Ir3Ga5 (P-4n2): theory against experiment

Volume. Calculations give 15.08 Å³/atom with r2SCAN. Experiment gives 15.05 Å³/atom (diffraction).